Simulation summary

EuMgSi (Pnma) by DFT-r2SCAN → magnetisation 1.14 T, spin polarisation at Fermi level 100 %; vs expt.: saturation moment per atom 2.3 μB (powder, 3 K, vibrating sample magnetometry)
Mn12Sc2Si7 (P-6) by DFT-r2SCAN → magnetisation 0.031 T, spin polarisation at Fermi level -10 %
InMnSe5Sn2 (Cmc2_1) by r²SCAN+rVV10 → magnetisation 0.20 T, spin polarisation at Fermi level 87 %
CuHfSc (C2/m) by DFT-r2SCAN → magnetisation 0.15 T, spin polarisation at Fermi level -1 %
TiMnGa2 (P4/mmm) by DFT-r2SCAN → magnetisation 0.65 T, spin polarisation at Fermi level -29 %
TiV5Fe6 (Cmmm) by DFT-r2SCAN → magnetisation 0.33 T, spin polarisation at Fermi level 33 %
Cs2FeSe2 (Ibam) by r²SCAN+rVV10 → magnetisation 0.27 T
Ag2Cl9CrRb3 (P-3m1) by r²SCAN+U+rVV10 → magnetisation 0.12 T, spin polarisation at Fermi level -94 %
GaNi5Se8 (F-43m) by DFT-r2SCAN → magnetisation 0.13 T, spin polarisation at Fermi level 98 %
SrSi (Immm) by DFT-r2SCAN → magnetisation 0.017 T, spin polarisation at Fermi level -10 %
F8K2PuSr (I-4m2) by DFT-r2SCAN → magnetisation 0.24 T
Rb2NpCl6 (Fm-3m) by r²SCAN+U → magnetisation 0.12 T
C2Na3O6 (Pnnm) by DFT-r2SCAN → magnetisation 0.087 T, spin polarisation at Fermi level -100 %
Ni2PdRh (P4/mmm) by DFT-r2SCAN → magnetisation 0.70 T, spin polarisation at Fermi level -62 %
CrIr2Rh9 (P4/mmm) by DFT-r2SCAN → magnetisation 0.092 T, spin polarisation at Fermi level 5 %
CuInLa2 (Fm-3m) by DFT-r2SCAN → magnetisation 0.025 T, spin polarisation at Fermi level 27 %
KPa2S3 (P63/mmc) by DFT-r2SCAN → magnetisation 0.076 T, spin polarisation at Fermi level -1 %
Fe13Si2 (C2/m) by DFT-r2SCAN → magnetisation 2.19 T, spin polarisation at Fermi level -27 %
EuCN2 (europium carbodiimide) (Pnma) by DFT-r2SCAN → magnetisation 1.27 T
Cl6FrIr (R-3m) by r²SCAN+rVV10 → magnetisation 0.10 T, spin polarisation at Fermi level -100 %
MgSnVF6 (P-31c) by r²SCAN+U → magnetisation 0.28 T
Cs6Au2I2Cl (C2/m) by r²SCAN+rVV10 → magnetisation 0.020 T, spin polarisation at Fermi level 16 %
cotunnite-type europium(II) chloride by r²SCAN+rVV10 → magnetisation 1.11 T
Ag2NiF5 (Pbam) by r²SCAN+U → magnetisation 0.36 T, spin polarisation at Fermi level -100 %